Calculated properties

formula, space group, system, theory, longitudinal sound velocity vl (polycrystalline) [km s⁻¹], polycrystalline transverse sound velocity [km s⁻¹], Debye temperature from elastic constants [K], experiment
pyrite-type ruthenium ditelluride, -, -, PET-OMAD-S (machine-learned potential), 4.754, 2.780, 328.5, -
Al2GaPSb2, Cm, -, GGA-PBEsol, 5.024, 2.833, 317.6, -
rock-salt lithium chloride, -, -, LDA, 5.818, 3.465, 460.1, "longitudinal speed of sound 5.273 km/s (rock salt, 295 K, Hill average of measured single-crystal constants, ultrasonic pulse), transverse speed of sound 3.108 km/s (rock salt, 300 K, Hill average of single-crystal constants, ultrasonic pulse), Debye temperature 422 K"
AlBP2, P3m1, -0.5% biaxial strain in the (11-20) plane, GGA-PBEsol, 8.866, 5.222, 689.0, -
Mo2TaTi, Fm-3m, -, EAM (force field), 5.494, 2.856, 373.8, -
diamond (carbon), -, at 6 GPa, PET-OMAD-S (machine-learned potential), 17.39, 11.56, 2127, "C (diamond, Fd-3m) at ambient pressure: longitudinal speed of sound 17.5 km/s, transverse speed of sound 12.8 km/s, Debye temperature 1860 K (approximate)"
Ni4ScZrSi4, Cmmm, -, GGA-PBEsol, 6.817, 3.640, 508.7, -
Si4GeC3, P-43m, -, GGA-PBEsol, 9.132, 5.408, 766.4, -
AgMo3, Pm-3m, -, MACE-MPA-0 (machine-learned potential), 5.466, 2.215, 296.7, -
rock-salt strontium monoselenide, -, -, GGA-PBE, 4.190, 2.480, 259.6, -
Ta3InC, Pm-3m, -, PET-OMAD-S (machine-learned potential), 4.450, 2.022, 270.4, -
NaZn2, Fd-3m, -, PET-OMAD-S (machine-learned potential), 3.825, 2.169, 274.8, -
ordered Li2Se0.25S0.75, Pm-3m, -, GGA-PBEsol, 6.373, 3.945, 517.6, -
AlB3N4, P-43m, +2.25% shear strain between [110] and [001], GGA-PBEsol, 13.63, 8.410, 1446, -
AlSb, F-43m, +3% uniaxial strain along [110], GGA-PBEsol, 4.619, 2.630, 281.5, "unstrained AlSb (F-43m): longitudinal speed of sound 4.85 km/s (298 K), transverse speed of sound 2.84 km/s; unstrained AlSb (zincblende, F-43m): Debye temperature 292 K (300 K)"
ordered MgAgSb0.75As0.25, P-43m, -, GGA-PBEsol, 3.891, 1.698, 204.0, -
ordered ZnTe0.75Se0.25, P-43m, -, GGA-PBEsol, 3.898, 2.086, 232.6, -
B2 VRu, Pm-3m, -, GGA-PBEsol, 6.395, 3.032, 430.9, -
ordered Mg0.75Cd0.25Te, Cm, -, GGA-PBEsol, 3.512, 1.643, 170.7, -
indium(III) phosphide, -, -1% biaxial strain in the (110) plane, GGA-PBEsol, 4.842, 2.574, 292.4, "unstrained InP (F-43m): longitudinal speed of sound 5.13 km/s; unstrained InP (sphalerite, F-43m): Debye temperature 424 K (200 K, calorimetric, from heat capacity at the stated temperature); unstrained InP (zincblende, F-43m): transverse speed of sound 3.1 km/s (300 K)"
T2-Al2MgC2, -, +1.6% biaxial strain in the (11-20) plane, GGA-PBEsol, 9.079, 5.439, 789.7, -
rock-salt barium sulphide, Fm-3m, -0.8% biaxial strain in the (110) plane, GGA-PBEsol, 4.354, 2.457, 257.5, -
ordered Sc0.5In0.5N, R3m, +2.25% uniaxial strain along [11-20], GGA-PBEsol, 6.144, 2.950, 401.9, -
rock-salt yttrium monosulphide, -, at 0.5 GPa, PET-OMAD-S (machine-learned potential), 5.564, 2.884, 352.8, "YS (Fm-3m) at ambient pressure: longitudinal speed of sound 5.794 km/s (single crystal, isotropic average of ultrasonic single-crystal elastic constants), transverse speed of sound 3.181 km/s (single crystal, isotropic average of ultrasonic single-crystal elastic constants); YS (NaCl structure, Fm-3m) at ambient pressure: Debye temperature 387 K (from elastic constants, from measured elastic constants)"